| Formula | Symmetry | Case | Theory | Result | lab value |
|---|---|---|---|---|---|
| TiMo3S6Te2 | P3m1 | +3% biaxial strain in the (0001) plane, other dimensions held | r2SCAN+D3(BJ) | mean nearest-neighbour (NN) spacing 2.494 Å; shortest S nearest-neighbour distance 2.438 Å; d_max from S to its first coordination shell 2.462 Å | - |
| Fr2Cu2TiTe4 | C222 | - | DFT-r2SCAN | V/N 33.9 A^3/atom | - |
| La2Ag6AlGa3 | P-6m2 | - | PET-OMat-S (machine-learned potential) | softest optical mode frequency at q = 0 (negative if unstable) 48.07 cm-1 | - |
| NaAgTl2S2Se2 | C2 | - | PET-OMAD-S (machine-learned potential) | K0 39 GPa | - |
| Pt3Au2 | R-3m | +1.5% shear strain between [11-20] and [0001] | DFT-PBEsol | calculated VBM–CBM gap 0.00 eV | - |
| ferroelectric LiTaO3 | R3c | -0.8% biaxial strain in the (10-10) plane | DFT-r2SCAN | softest optical mode frequency at q = 0 (negative if unstable) 145.4 cm-1; ε∞ (isotropic average) 4.646; zero-frequency electronic refractive index (directional average) 2.155 | unstrained LiTaO3 (R3c): electronic permittivity 4.75 (single crystal, at 500 nm, along c, square of index near 500 nm, not long-wavelength limit), refractive index 2.176 (single crystal, n0) |
| Cd2InBiO6 | R3 | - | vdW-DF-cx | calculated VBM–CBM gap 0.00 eV | - |
| Sc2Se3 | P21/m | - | r2SCAN+D3(BJ)-ATM | enthalpy of formation -1.96 eV atom⁻¹ | - |
| Y2PdSn3 | Cm | - | DFT-r2SCAN | electronic density of states near the Fermi level (within about 0.2 eV) 0.558 states/eV per atom; intraband plasma frequency ωp (isotropic average) 3.025 eV; direction-averaged resistivity scaling figure of merit (ρ0λ) 21.67 10⁻¹⁶ Ω m² | - |
| C11b Ti2Pd | - | - | MS1 | V/N 16.0 A^3/atom | volume 16.00 Å³/atom (diffraction) |
| Mg3RhGa2 | Immm | - | DFT-r2SCAN | electronic density of states near the Fermi level (within about 0.2 eV) 0.433 states/eV per atom | - |
| KSrAs | F-43m | - | DFT-PBEsol | V/N 35.0 A^3/atom | - |
| Al2PN | P-4m2 | - | DFT-r2SCAN | density 2.775 g/cm^3; mean nearest-neighbour (NN) spacing 2.063 Å; average distance between P and its 4 nearest neighbours 2.286 Å; average distance between N and its 4 nearest neighbours 1.988 Å | - |
| Sn5SSe2Te2 | R3m | on the lattice of Ge5SSe2Te2 | DFT-PBEsol | electronic density of states near the Fermi level (within about 0.2 eV) 0.130 states/eV per atom | - |
| Mg6Ir2Au | P-3m1 | - | DFT-r2SCAN | enthalpy of formation -0.36 eV atom⁻¹ | - |
| V2TaNbC4 | Pmmm | - | BEEF-vdW | electronic density of states near the Fermi level (within about 0.2 eV) 0.530 states/eV per atom | - |